First-principles data

Q: What does r2SCAN give for KLiMgSbP (space group P4/nmm)?
A: The width of the transparency window above the lowest plasmon is 0.58 eV, the hyperbolic bandwidth is 2.11 eV, the CIE 1976 a,b chroma is 60, the L* colour parameter is 76, the CIELAB a* is -1 and the b* color value (+ yellow, − blue) is 60.

Q: What does r2SCAN, from the optical spectrum give for Nb2ON2F (space group Fmmm)?
A: The ω_p,intra is 2.89 eV.

Q: What does a Pourbaix diagram (r2SCAN, with tabulated energies of ions and oxides) give for InHgTl2O4 (space group P4/mmm) (pH: 7)?
A: The aqueous decomposition free energy ΔG_pbx at 1.23 V and pH 7 is 0.62 eV atom⁻¹, the proportion of atoms other than O and H forming aqueous or gaseous species at 1.23 V and pH 7 is 25 % and the PBR based on oxygen-containing solid products (pH 7, 1.23 V) is 1.1.

Task: estimate the r2SCAN+rVV10 result for Zr3Mg2N5 (space group C2/m).
Answer: minimum ħω_p over polarizations 2.72 eV, intermediate-to-maximum principal plasma frequency ratio 0.72, flat-surface solar absorptance 63 %, visible light transmission (VLT) at 10 nm film thickness 81 %, −ε_1/ε_2 at 1064 nm 0.67 and power reflection coefficient at 1064 nm 61 %

Q: What does r2SCAN0 give for ZrTm2O5 (space group Cmcm)?
A: The volume is 14.8 Å³ per atom.

Task: estimate the r2SCAN result for the (321) surface of CuAl2-type Ta2Ni (space group I4/mcm) (no spin).
Answer: surface energy σ 2.96 J/m2

Task: estimate the r2SCAN+rVV10 result for Cd5Si2As6 (space group P212121).
Answer: volume 24.2 Å³ per atom

Q: What does r2SCAN+U+rVV10 give for FeSb2O4F11 (space group P1)?
A: The bulk modulus B is 17 GPa.

Q: What does r2SCAN+rVV10 give for chalcopyrite ZnGeSb2 (space group I-42d)?
A: The density ρ is 5.65 g/cm^3, the formation energy ΔE_cp relative to the most competing phases is 15 meV per atom and the atomization energy per atom is 2.86 eV atom⁻¹.

Q: What does r2SCAN give for OsRuZrSi (space group P4/nmm)?
A: The E_form is -0.63 eV atom⁻¹.

Task: estimate the r2SCAN+rVV10 result for ErGa (space group Cmcm) (remark: 4f moments left out).
Answer: largest atom-resolved magnetic moment 0.08 μ_B, μ_0M_s 0.06 T, magnitude of the spin polarization at the Fermi level 35 % and ferromagnetic stabilization energy relative to the lowest competing magnetic order 7 meV per magnetic atom
Experiment gives it an ordered moment of 8.7 μB (for Er, 3 K, high-resolution neutron powder diffraction).

Task: estimate the HSE06 result for SnMgN2 (space group R-3m).
Answer: calculated smallest direct gap 3.42 eV and calculated band gap with SOC 3.17 eV
In experiments on SnMgN2 (alloy, Fm-3m), the band gap is 2.3 eV.